Computed values

| Crystal | Symmetry | Case | Theory | Remark | Result | expt. |
|---|---|---|---|---|---|---|
| orthorhombic PtAgPb | Cmcm, No. 63 | - | DFT-r2SCAN | - | shear modulus 26 GPa; Young's modulus 72 GPa | - |
| rhombohedral NaF | R3m, No. 160 | - | DFT-HSE06 | - | volume 12.6 Å³ per atom | NaF (Fm-3m): volume 12.44 Å³/atom (303 K, diffraction) |
| cubic Ca₃PI₃ | Pm3̄m, No. 221 | - | r2SCAN+rVV10 | - | formation energy -1.64 eV per atom | - |
| orthorhombic Li₄MnGaAs₃ | Pmmn, No. 59 | element: Mn | PBEsol+U+V (U and V by linear response) | - | largest moment of an atom by PBEsol+U+V 4.29 μB | - |
| tetragonal CsLiTe | P4/nmm, No. 129 | - | G0W0 with spin-orbit coupling | - | theoretical band gap 3.64 eV | - |
| KSiF5·H2O | Cm | - | r2SCAN+rVV10 | - | volume 10.8 Å³ per atom | - |
| orthorhombic RbBaFe₄P₄ | Cmmm, No. 65 | - | DFT-r2SCAN | - | largest atomic moment 2.58 μB; magnetisation 0.00 T; size of the spin polarisation at Fermi level 0.0 %; lead of parallel spins over the best other order -203 meV per magnetic atom | - |
| rhombohedral Ti₂SnN | R3̄m, No. 166 | - | DFT-r2SCAN | - | density 6.46 g/cm³; cohesive energy 5.48 eV/atom; states at Fermi level 0.63 per eV per atom | - |
| KLuTiO4 | P4/nmm | - | DFT-HSE06 | - | theoretical band gap 3.54 eV | - |
| Y3Bi4O8Cl5 | P4mm | - | DD-r2SCANH with spin-orbit coupling | - | theoretical band gap 2.09 eV | - |
| triclinic NiRhF₇ | P1̄, No. 2 | - | r2SCAN+U | - | density 3.75 g/cm³ | - |
| monoclinic Ni₂P₂O₇ | C2/m, No. 12 | - | a test of r2SCAN+U's magnetic order (no splitting calculated) | - | mean altermagnetic splitting in HSE06 0.000 eV | - |
| tetragonal NdMnSbO | P4/nmm, No. 129 | - | DFT-r2SCAN | - | spin polarisation of a current along its best direction 0.0 %; largest altermagnetic splitting 0.00 eV; mean altermagnetic splitting 0.000 eV | - |
| orthorhombic CdCO₃ | Pnma, No. 62 | - | DFT-r2SCAN | - | density 5.30 g/cm³; energy above competing phases 90 meV/atom; cohesive energy 4.86 eV/atom | CdCO3 (hexagonal, R-3c): density 5.026 g/cm³ |
| triclinic Cs₃NiO₂(O₂) | P1̄, No. 2 | - | r2SCAN+U | the magnetic order is undecided | largest atomic moment 0.73 μB; magnetisation 0.07 T; size of the spin polarisation at Fermi level 100 %; lead of parallel spins over the best other order 2 meV per magnetic atom | - |
| monoclinic K₂Ti₅O₈N₂ | C2/m, No. 12 | - | r2SCAN+rVV10 | - | bulk modulus 90 GPa | - |